As measured, AlPS4 (P222) has a volume of 23.99 Å³/atom (diffraction).
Task: estimate the PET-MAD-S 1.6+D3(BJ) (machine-learned potential) result for AlPS₄ (P4̄2c).
Answer: V/N 24.2 A^3/atom

Measurements on unstrained Na2CO3 (C2/m) find a volume of 11.39 Å³/atom (110 K, diffraction).
Q: What does DFT-PBEsol give for natrite (Na₂CO₃) (-1.5% biaxial strain in the (001) plane)?
A: The V/N is 11.3 A^3/atom.

Task: estimate the PBE+U result for Ni₂Na₇RbO₆ (C2/m).
Answer: maximum spin magnetic moment on a single atom 1.630 Bohr magnetons

Q: What does DFT-PBE give for GeSiO₄ (Cmmm) (on the lattice of HfSiO4) (remark: doubtful)?
A: The static dielectric constant ε_0 is 105.5.

Measurements on unstrained SiO2 (quartz, P3121) find a static permittivity of 4.52.
Task: estimate the DFT-PBE result for α-quartz SiO2 (P3221) (-2.4% biaxial strain in the (0001) plane).
Answer: static dielectric constant ε_0 4.7

Task: estimate the DFT-PBEsol result for TlI (Fm-3m).
Answer: electron effective mass 0.27 m0

Task: estimate the DFT-PBEsol result for Sn₂CuZr (P4/nmm).
Answer: V/N 19.5 A^3/atom

Q: What does DFT-HSE06 give for a 2D sheet of AlI₃ (+2% biaxial strain in its plane)?
A: The theoretical band-gap energy is 3.45 eV.

Q: What does DFT-PBE give for Sc₂YLuO₆ (P4/mmm)?
A: The mass density is 5.819 g/cc, the mean distance to the closest neighbouring atom is 2.166 Å, the lattice parameter along the a axis is 4.004 Å, the unit-cell parameter c is 8.007 Å and the average distance from the Sc site to its 6 nearest neighbors is 2.002 Å.

Task: estimate the DFT (LDA) result for MoNaO₃ (R3̄c) (+0.5% biaxial strain in the (0001) plane).
Answer: V/N 11.3 A^3/atom

Task: estimate the SevenNet-0 (machine-learned potential) result for Zr₂HfN₃ (C2/m).
Answer: bulk elastic modulus 268 GPa

Task: estimate the HSE06@PBE result for Al₃LuLa₂O₉ (Cmmm).
Answer: theoretical direct gap E_g,dir 5.360 eV